First-principles data

## In2SiSe [I-42d]
r2SCAN+rVV10 results
calculated band gap: 0.78 eV

## KBa8Ag7Te8F8 [I-4m2]
HSE06 results
calculated band gap: 2.52 eV

## Cu2InGaTe4 [I-4]
HSE06 results
calculated band gap: 1.22 eV
experiment: Cu2InGaTe4 (alloy, I-42d): band gap 1.27 eV (film, optical absorption)

## CaCd2P2 [P-3m1]
DD-RSH-CAM with spin-orbit coupling results
calculated band gap: 1.62 eV
experiment: band gap 1.58 eV (powder, photoluminescence)

## Ba3V2O8 [R-3m]
r2SCAN+U results
calculated band gap: 4.22 eV
experiment: band gap 3.8 eV (powder, diffuse reflectance)

## BiGa26N27 [Fm-3m]
r2SCANh results
calculated band gap: 1.95 eV

## CsCuTeS3 [P213]
HSE06 results
calculated band gap: 2.76 eV
experiment: CsCuTeS3 (cubic): band gap 2.15 eV

## LaIn7Se20 [Cm]
HSE06 results
calculated band gap: 1.47 eV